compound; space group; system; theory; remark; result; lab value
MgSc2Ru4Al; P4/mmm, tetragonal; substitutional tin on the aluminum site, on 1 of 4 sublattice sites; r2SCAN; -; near-Fermi-level density of states (DOS, window half-width ≈ 0.4 eV) 0.956 states/eV per atom; -
Y2SnTe4; P-1, triclinic; substitutional lead on the tin site, on 1 of 5 sublattice sites; PBEsol; -; ΔE_sub -0.23 eV; -
Mg6Sb2N; Fm-3m, cubic; -; HSE06; -; computed bandgap energy 0.00 eV; -
InGa3P3As; Amm2, orthorhombic; neutral hydrogen interstitial, 32-atom simulation cell; r2SCAN; -; maximum atomic displacement in the host lattice 0.499 angstrom; -
YFe4Ge2; -; (100) film, ~7 Å thick, outermost Ge replaced by Si; HSE06; -; "near-Fermi-level density of states (DOS, window half-width ≈ 0.2 eV) 0.433 states/eV per atom; spin polarization around the Fermi energy 8.27 %; maximum local spin moment 2.994 μB"; -
Rb2PoCl6(101) surface; I4/m, tetragonal; film 11.9 angstroms in thickness; BEEF-vdW; -; VBM depth below vacuum 7.14 eV; -
YTi2Co2(100) surface; I4/mmm, tetragonal; film 8.2 angstroms in thickness; SevenNet-0 (machine-learned potential); -; specific surface energy 1.46 J/m²; -
RaAg2SiSe4(001) surface; I222, orthorhombic; film 8.4 angstroms in thickness; r2SCAN; -; electron affinity 3.33 eV; -
L12 Ni3Ge; -; -; PBEsol; -; "near-Fermi-level density of states (DOS, window half-width ≈ 0.4 eV) 0.686 states/eV per atom; arithmetic mean of the Voigt and Reuss shear moduli 98.35 GPa; Young's modulus (Voigt–Reuss–Hill average) 256.4 GPa; single-crystal elastic constant C11 313.1 GPa; single-crystal elastic constant C12 169.2 GPa; single-crystal elastic constant C44 121.2 GPa"; C11 = 263 GPa (single crystal), C12 = 143 GPa (L12), C44 = 103 GPa (L12)
ScGeSbTe4; P1; neutral Te vacancy (next to 1 Ge, 1 Sb and 2 Sc), 28-atom cell, from the pure elements; HSE06; doubtful: it includes the strain energy of another functional's geometry; defect formation enthalpy ΔHf 1.47 eV; -
Ba2Ga3Sn5; C222, orthorhombic; substitutional lead on the tin site (site 1 of 4), on 1 of 15 sublattice sites; PBEsol; -; "unit-cell edge length a 7.317 angstrom; b lattice parameter 7.379 angstrom; unit-cell edge length c 10.41 angstrom; mean dopant-site bond length (CN = 4) 2.867 angstrom; change in average atomic volume 0.595 %"; -
Ag9Cu3Sn4; Pm, monoclinic; neutral hydrogen interstitial, 32-atom simulation cell; r2SCAN; -; maximum atomic displacement in the host lattice 0.181 angstrom; -
La6In2N(111) surface; Fm-3m, cubic; film 5.8 angstroms in thickness; HISS; -; near-Fermi-level density of states (DOS, window half-width ≈ 0.2 eV) 1.027 states/eV per atom; -
TiRuIrSn; Imm2, orthorhombic; -; r2SCAN+D3(BJ)-ATM; -; average volume per atom 15.5 Å³ per atom; -
fergusonite GdTaO4; C2/c, monoclinic; substitutional lutetium on the gadolinium site, on 1 of 4 sublattice sites; SOGGA; doubtful: it includes the strain energy of another functional's geometry; ΔE_sub 0.15 eV; -
LiYF4(001) surface; I41/a, tetragonal; film 8.0 angstroms in thickness; PBEsol; -; computed minimum vertical band gap 7.104 eV; bulk LiYF4 (scheelite, I41/a): band gap = 10.3 eV (single crystal)
SiSnBi; Cm, monoclinic; -; HSE06; -; computed bandgap energy 0.00 eV; -
La2Ni2O5(110) surface; P42/m, tetragonal; film 9.3 angstroms in thickness; HSE06; -; "mean NN distance 2.029 angstrom; film thickness (nucleus to nucleus) 7.799 angstrom; shortest nearest-neighbor distance 1.863 angstrom"; -
Y2Ni6B; -; (111) film, ~9 Å thick, indexed on the ordered crystal's axes, outermost Y replaced by Er; PBEsol; -; "mean NN distance 2.145 angstrom; thickness between the outermost atoms 7.323 angstrom; minimum distance d_min from a substitution site to any atom in the rest of the slab 2.780 angstrom"; -
TaAlSi(0001) surface; P3212, trigonal; film 13.5 angstroms in thickness; WC; -; vacuum work function 4.12 eV; -
SrAg2Te2; P-3m1, trigonal; -; HSE06; -; "unit-cell edge length a 4.712 angstrom; unit-cell edge length c 7.698 angstrom; mass density 6.265 g/cm^3; mean NN distance 2.978 angstrom; shortest nearest-neighbor distance 2.891 angstrom"; -
ScPtCu; I4mm; (110) surface, 9.5 Å film; PBEsol; -; near-Fermi-level density of states (DOS, window half-width ≈ 0.2 eV) 0.579 states/eV per atom; -
Zr2TaVNb12; Imm2, orthorhombic; -; MACE-MPA-0 (machine-learned potential); -; bulk modulus B0 144 GPa; -
InSnBi(11-20) surface; P3m1, trigonal; film 3.4 angstroms in thickness; r2SCAN+SOC; doubtful: it includes the strain energy of another functional's geometry; specific surface energy 0.31 J/m²; -